DFT results

α-MoB, at p = 4 GPa
functional: SCAN+rVV10
atomic volume: 10.1 Å3/atom
experiment: MoB (I41/amd) at ambient pressure: volume 10.23 Å³/atom (diffraction)

Ru₃Co₂Al₅ (P2/m, No. 10)
functional: r2SCAN
density ρ: 7.355 g cm⁻³
mean nearest-neighbour (NN) spacing: 2.505 angstrom
unit-cell edge length a: 6.529 angstrom
length of lattice vector b: 2.944 angstrom
lattice parameter c: 6.530 angstrom
lattice angle β of the conventional cell: 90.01 °

Bi₂CuAgO₄ (P6̄m2, No. 187), in the unit cell of Y₂CuAgO₄
functional: B3PW91
computed min. direct gap: 3.003 eV

Ti₂PtNi (P2₁/m, No. 11)
functional: r2SCAN
average distance from the Ti site to its 7 nearest neighbors: 2.657 angstrom

Ti₂Nb₂CrN₅ (R3̄m, No. 166), 14% unlike-species pairs, R3̄m ordering
functional: MACE-MPA-0 (machine-learned potential)
atomic volume: 9.9 Å3/atom

Ga₂Al₄P₅As (P3m1, No. 156)
functional: PBEsol
bulk modulus B_0: 84 GPa

Pd₆InGe (Fmmm, No. 69)
functional: WC
remark: doubtful: it includes the strain energy of another functional's geometry
ΔH_f: -0.30 eV/atom

MnAu4Mg3 (I4/mmm)
functional: MS-PBEl
density of states within about 0.2 eV of the Fermi energy: 0.306 states/eV per atom
spin polarisation in the vicinity of the Fermi level: -7.36 %
maximum local spin moment: 4.104 Bohr magnetons